Simulation summary

PBEsol predicts that Zr₃Cu [Pm3̄m] (under uniaxial strain of -0.5% in the [111] direction) has a D(E) averaged from about 0.2 eV below to about 0.2 eV above EF of 1.207 states/eV per atom, an average band velocity magnitude at EF of 3.015 10⁵ m/s, a ΔE vs. the undeformed cell of 0.133 meV per atom and a uniaxial stress (+ tensile, − compressive) of -0.425 GPa.
PET-MAD-S 1.6 (machine-learned potential) predicts that Y2PCl2F [Pmmm] has a GH of 33.49 GPa and a polycrystalline Young's modulus (Hill) of 85.26 GPa.
PBEsol gives NbRuCoAl [P4mm] (under uniaxial strain of +1% in the [001] direction) a mean transverse normal strain of -0.332 %.
r2SCAN predicts that WMoS₂Se₂ [Pm] (under uniaxial strain of +3% in the [100] direction) has a calculated min. direct gap of 1.604 eV. Measurements on WMoS2Se2 (alloy, P63/mmc) find an optical gap of 1.74 eV (nanostructure, UV-Vis absorbance).
SevenNet-l3i5 (machine-learned potential) gives Pb₂ZrTiO₆ [P4mm] a relative total energy (Pmm2 phase taken as zero) of -8.65 meV per atom.
PET-MAD-S 1.6 (machine-learned potential) gives Sc₃CoC₄ [Immm] (-1% biaxial strain parallel to (001)) a ΔE vs. the undeformed cell of 2.536 meV per atom and a mean in-plane normal stress in the tension-positive convention of -3.727 GPa.
GFN1-xTB (tight binding) predicts that Ge7Sn [Amm2] has an atomic volume of 25.2 Å³ per atom.
PBE+D3(BJ) predicts that TaW₃Se₈ [Pmm2] (+3% biaxial strain parallel to (010)) has a ΔE vs. the undeformed cell of 24.13 meV per atom and a mean in-plane normal stress in the tension-positive convention of 6.097 GPa.
optB88-vdW predicts that WTaSe₂Te₂ [P3m1] has an atomic volume of 25.0 Å³ per atom.
PBEsol predicts that Fe3CoPdAu [Amm2] has a D(E) averaged from about 0.2 eV below to about 0.2 eV above EF of 0.675 states/eV per atom and a largest local magnetic moment (spin contribution) of 2.835 Bohr magnetons.
rev-vdW-DF2 gives GaAlB₂P₄ [Pmm2] a mass per unit volume of 3.067 g/cm^3, a ⟨dNN⟩ of 2.155 Å, a length of lattice vector a of 3.400 Å, a lattice constant b of 4.784 Å, a c lattice constant of 8.062 Å and an average of the 3 shortest interatomic distances from the P site of 2.217 Å.
r2SCAN gives InSc₃O₆ [Pm] (8 GPa) a length of lattice vector a of 5.893 Å, a lattice constant b of 3.410 Å, a c lattice constant of 6.326 Å, a mass per unit volume of 4.752 g/cm^3, a ⟨dNN⟩ of 2.035 Å and a minimum first-shell distance around O of 1.958 Å.
PBEsol predicts that Li₂PdAl [F4̄3m] has a lowest zone-center optical phonon frequency (negative if imaginary) of 204.9 cm-1.
PBEsol gives La₂InAl₂Sb [Imm2] a length of lattice vector a of 4.460 Å, a lattice constant b of 4.496 Å, a c lattice constant of 15.65 Å, a mass per unit volume of 6.014 g/cm^3, a ⟨dNN⟩ of 2.849 Å and a minimum first-shell distance around Al of 2.559 Å.
r2SCAN predicts that BaSrIn₂O₅ [Cc] (under uniaxial strain of +0.5% in the [100] direction) has a CBM effective mass of 0.30 m₀.
PBE gives Li₂Cu₃F₆ [C2/m] a magnetization M of 0.09 μB per atom.
PBE predicts that SnSiO₄ [I4̄] (using the GeSiO₄ cell parameters) (remark: doubtful) has a hole effective mass (harmonic mean over directions) of 3.485 m₀.
PBEsol predicts that CoPt [Pm3̄m] has a magnetization M of 1.18 μB per atom. Experimentally, CoPt (L1_0, P4/mmm) has a saturation moment per atom of 0.95 μB (sample only partially ordered, neutron diffraction).
PBE+D3(BJ) gives AsTaF₈ [Cmmm] (1.5 GPa) an atomic volume of 14.0 Å³ per atom.
HSE06 predicts that Zn₂AsBr [R3m] (shear strain of +1.5% between the [0001] and [11̄00] directions) has a calculated bandgap energy of 0.29 eV.
r2SCAN gives Mg₂AuAg [Fm3̄m] (remark: without LO-TO splitting) a highest-frequency Γ mode without LO–TO splitting of 255 cm-1.
r2SCAN gives zincblende CdTe (+1.6% [001] uniaxial strain, lateral dimensions fixed) a calculated min. direct gap of 1.096 eV. Experimentally, unstrained CdTe (F-43m) has a band gap of 1.44 eV (298 K).
PBE0 gives orthorhombic BaI₂ (under uniaxial strain of +1.5% in the [100] direction) a calculated bandgap energy of 5.14 eV.
PBEsol gives rocksalt HgTe [Fm3̄m] a mass per unit volume of 10.07 g/cm^3, a ⟨dNN⟩ of 3.002 Å, a length of lattice vector a of 6.005 Å and an average of the 6 shortest interatomic distances from the Hg site of 3.002 Å. In experiments on HgTe (F-43m), the density is 8.081 g/cm³ (single crystal, 290 K).
PBE gives AlIn2GaN2As2 [P2] (+0.8% uniaxial strain along [010]) a D(E) averaged from about 0.2 eV below to about 0.2 eV above EF of 0.164 states/eV per atom, a ΔE vs. the undeformed cell of 0.230 meV per atom and a uniaxial stress (+ tensile, − compressive) of 0.428 GPa.
WC gives LiNiAl₂ [Fm3̄m] (using the LiIrAl₂ cell parameters) a magnetization M of 0.00 μB per atom.
MACE-MPA-0 (machine-learned potential) gives AlBN2 [P3m1] a formation energy of -0.97 eV per atom.
LAK gives Si₆GeC₅ [P31m] (under uniaxial strain of -3% in the [112̄0] direction) a CBM effective mass of 0.33 m₀.
LDA predicts that NaMoS₃ [Pm3̄m] has a mass per unit volume of 3.533 g/cm^3, a ⟨dNN⟩ of 2.522 Å, a length of lattice vector a of 4.659 Å and an average of the 2 shortest interatomic distances from the S site of 2.329 Å.
PBE predicts that InSbAlAs₃ [Imm2] (using the InGaAlAs₃ cell parameters) has a D(E) averaged from about 0.2 eV below to about 0.2 eV above EF of 0.343 states/eV per atom.
PBEsol predicts that Bi₂O₃ [Fdd2] (+2% biaxial strain parallel to (010)) has an atomic volume of 16.8 Å³ per atom. In the lab, unstrained Bi2O3 (P-421c) shows a volume of 16.91 Å³/atom (diffraction).
PBE gives Pd₃Bi₂Se₂ [C2/m] (+1% biaxial strain parallel to (100)) a length of lattice vector a of 11.93 Å, a lattice constant b of 8.654 Å, a c lattice constant of 8.622 Å, a mass per unit volume of 9.283 g/cm^3, a ⟨dNN⟩ of 2.599 Å and a minimum first-shell distance around Se of 2.486 Å. Measurements on Pd3Bi2Se2 (monoclinic parkerite-type, C2/m) find a = 11.74, b = 8.434, c = 8.416 Å (single crystal, 296 K, single-crystal XRD, on the paper's own axes).